SevenNet-l3i5 (machine-learned potential) gives Cu₂CdGeTe₄ (I4̄) a mean atomic volume of 29.6 Å³/atom.
optB88-vdW predicts that InPd₆Te (P4/mmm) has a mean atomic volume of 17.1 Å³/atom.
SevenNet-l3i5 (machine-learned potential) gives Ga₂Ti₂O₇ (C2/m) a mean atomic volume of 12.4 Å³/atom.
DFT (r2SCAN) gives Ta₃Cr₂Mo₄ (P3̄m1) a mean atomic volume of 15.4 Å³/atom.
PET-OMAD-S+D3(BJ) (machine-learned potential) gives Ta2O5 (Pbam) (remark: doubtful: it relaxed to a cell whose proportions differ from the given one's by over 8%) a mean atomic volume of 16.6 Å³/atom. As measured, Ta2O5 (Pmmm) has a volume of 12.73 Å³/atom (diffraction).
vdW-DF-C09 gives PbBi₂S₄ (R3̄m) (-2% isotropic strain within the (0001) plane) a mean atomic volume of 25.2 Å³/atom. Experiment gives unstrained PbBi2S4 (Pnma) a volume of 24.86 Å³/atom (diffraction).
r2SCAN+SOC predicts that SrPdSn₂ (Cmcm) has a mean atomic volume of 26.3 Å³/atom.
AM05 gives Sr₂Se₃ (P1̄) a mean atomic volume of 29.6 Å³/atom.
MS1 gives USb₂ (P4/nmm) (ε_[100] = +1.5%, uniaxial) (remark: doubtful: the cells may be in different spin or electronic states, so their differences needn't come from the stated change) a mean atomic volume of 26.0 Å³/atom. Measurements on unstrained USb2 (P4/nmm) find a volume of 26.59 Å³/atom (diffraction).
hybrid DFT (HSE06) predicts that HgMg₇S₆Se₂ (P3m1) has a mean atomic volume of 23.9 Å³/atom.
DFT (r2SCAN) gives TaTi₃C₂Si₂ (Pmm2) (under 3 GPa pressure) a mean atomic volume of 13.6 Å³/atom.
rev-vdW-DF2 predicts that TiMo₂S₆ (Cm) (-2% isotropic strain within the (100) plane) has a mean atomic volume of 17.5 Å³/atom.